{"compound": "(110) tetragonal Ta2MoPd surface", "space_group": "P4/mmm", "system": "t_film = 4.6 Å", "method": "HSE06 hybrid DFT", "computed band gap [eV]": 0.00}
{"compound": "(311) body-centered cubic Au surface", "system": "t_film = 3.4 Å", "measured": "bulk Au (Fm-3m): band gap = 0 eV (a metal, no gap)", "method": "HISS", "computed band gap [eV]": 0.00}
{"compound": "(10-10) hexagonal Ca3Pd2In3Ge surface", "space_group": "P-62m", "system": "t_film = 13.1 Å", "method": "vdW-DF-cx", "computed band gap [eV]": 0.00}
{"compound": "hexagonal InLaGa", "space_group": "P-62m", "method": "BEEF-vdW", "computed band gap [eV]": 0.00}
{"compound": "hexagonal ScAuSi", "space_group": "P-6m2", "method": "HSE06 hybrid DFT", "computed band gap [eV]": 0.00}
{"compound": "(100) orthorhombic HgZnSeTe surface", "space_group": "Pmn21", "system": "t_film = 6.4 Å", "method": "HSE06 hybrid DFT", "computed band gap [eV]": 2.01}
{"compound": "(110) tetragonal ScAuAg surface", "space_group": "I4mm", "system": "t_film = 12.4 Å", "method": "HSE06 hybrid DFT", "computed band gap [eV]": 0.00}
{"compound": "(110) orthorhombic NbW4Mo surface", "space_group": "Amm2", "system": "t_film = 7.8 Å", "method": "DFT (PBEsol)", "computed band gap [eV]": 0.00}
{"compound": "tetragonal ZrCu2Si2", "space_group": "I4/mmm", "method": "r2SCAN meta-GGA", "computed band gap [eV]": 0.00}
{"compound": "trigonal Hf2ZrS3Se3", "space_group": "P31m", "system": "two-dimensional (2D) nanosheet, layer count 3", "method": "rev-vdW-DF2", "computed band gap [eV]": 0.65}
{"compound": "(110) tetragonal NiAlS2 surface", "space_group": "I-42d", "system": "t_film = 7.3 Å", "method": "HSE06 hybrid DFT", "computed band gap [eV]": 2.62}
{"compound": "(11-20) hexagonal La2AsSb surface", "space_group": "P63/mmc", "system": "t_film = 4.4 Å", "method": "HISS", "computed band gap [eV]": 1.30}